Calculated properties

r²SCAN, of the electrons alone, at long wavelengths predicts that K₂Sr(CO₃)₂ (#166) has a RI of 1.552 and an optical birefringence of 0.143. r²SCAN, of the electrons alone, at long wavelengths predicts that Sr₄BiSbO (#107) has a RI of 2.753 and an optical birefringence of 0.083. r²SCAN, of the electrons alone, at long wavelengths gives K₂UTiO₆ (#12) a RI of 2.219 and an optical birefringence of 0.148. r²SCAN, of the electrons alone, at long wavelengths gives Sr₂Ta₂O₇ (#36) a RI of 2.031 and an optical birefringence of 0.082. r²SCAN, of the electrons alone, at long wavelengths gives beta-ScO(OH) a RI of 1.954 and an optical birefringence of 0.059. In experiments on V2O5 (Pmmn), the refractive index is 2.42. r²SCAN, of the electrons alone, at long wavelengths predicts that gamma′-V₂O₅ has a RI of 2.333 and an optical birefringence of 0.594. r²SCAN, of the electrons alone, at long wavelengths gives TlLuW₂O₈ (#164) a RI of 1.762 and an optical birefringence of 0.055. As measured, H2O (ice, P63/mmc) has a refractive index of 1.313 (at 589 nm). As measured, H2O (ice, hexagonal, P63/mmc) has a size of the birefringence of 0.0014 (at 589 nm). r²SCAN, of the electrons alone, at long wavelengths predicts that proton-ordered ice Ic (H₂O) has a RI of 1.339 and an optical birefringence of 0.003. r²SCAN, of the electrons alone gives NaLaO₂ (#166) a RI of 1.896 and an optical birefringence of 0.235. r²SCAN, of the electrons alone predicts that MgBe₄S₅ (#36) has a RI of 2.172 and an optical birefringence of 0.022. r²SCAN, of the electrons alone, at long wavelengths gives CsAsF6 (R-3) a RI of 1.414 and an optical birefringence of 0.012. r²SCAN, of the electrons alone, at long wavelengths gives Sr₂GaTaO₆ (#87) a RI of 2.040 and an optical birefringence of 0.009. r²SCAN, of the electrons alone, at long wavelengths gives Ga₄GeS₄ (#205) a RI of 2.734 and an optical birefringence of 0.000. r²SCAN, of the electrons alone predicts that WSI (#216) has a RI of 2.858 and an optical birefringence of 0.000. r²SCAN, of the electrons alone, at long wavelengths predicts that TaO₂F (#152) has a RI of 1.928 and an optical birefringence of 0.070. r²SCAN, of the electrons alone, at long wavelengths predicts that CsVWO₆ (#76) has a RI of 2.214 and an optical birefringence of 0.198. r²SCAN, of the electrons alone, at long wavelengths predicts that Na3BN2 (Immm) has a RI of 1.784 and an optical birefringence of 0.150. r²SCAN, of the electrons alone, at long wavelengths gives CsYO2 (P63/mmc) a RI of 1.950 and an optical birefringence of 0.043. r²SCAN, of the electrons alone, at long wavelengths gives Na3CoH6 (R-3) a RI of 1.821 and an optical birefringence of 0.002. r²SCAN, of the electrons alone predicts that ordered K₀.₅Na₀.₅ZnP (#51) has a RI of 2.703 and an optical birefringence of 0.778. r²SCAN, of the electrons alone predicts that FeAsS (#4) has a RI of 4.444 and an optical birefringence of 0.083. r²SCAN, of the electrons alone, at long wavelengths gives Y3BiO6 (Ia-3) a RI of 2.087 and an optical birefringence of 0.000. PBEsol, of the electrons alone, at long wavelengths gives Sr₂ScAsO₆ (#87) a RI of 2.103 and an optical birefringence of 0.006. r²SCAN, of the electrons alone, at long wavelengths predicts that CsLuMo2O8 (P-3m1) has a RI of 1.682 and an optical birefringence of 0.059. r²SCAN, of the electrons alone, at long wavelengths gives CdCN₂ (#166) a RI of 2.035 and an optical birefringence of 0.647. r²SCAN, of the electrons alone predicts that arsenopyrite-type FeAsTe has a RI of 4.621 and an optical birefringence of 0.340. r²SCAN, of the electrons alone gives Na₂Li₂HfTe₄ (#12) a RI of 2.706 and an optical birefringence of 0.660. r²SCAN, of the electrons alone, at long wavelengths gives ZrNI (#15) a RI of 2.358 and an optical birefringence of 0.527. Experimentally, Mg3N2 (Ia-3) has a refractive index of 2.3 (film, at 886 nm, spectroscopic ellipsometry). r²SCAN, of the electrons alone, at long wavelengths gives Mg₃N₂ (#164) a RI of 2.239 and an optical birefringence of 0.146. r²SCAN, of the electrons alone, at long wavelengths predicts that SrBr₂ (#31) has a RI of 1.740 and an optical birefringence of 0.009. r²SCAN, of the electrons alone, at long wavelengths predicts that Na₃YF₆ (#146) has a RI of 1.383 and an optical birefringence of 0.006. r²SCAN, of the electrons alone, at long wavelengths gives TiOF₂ (#5) a RI of 1.915 and an optical birefringence of 0.472.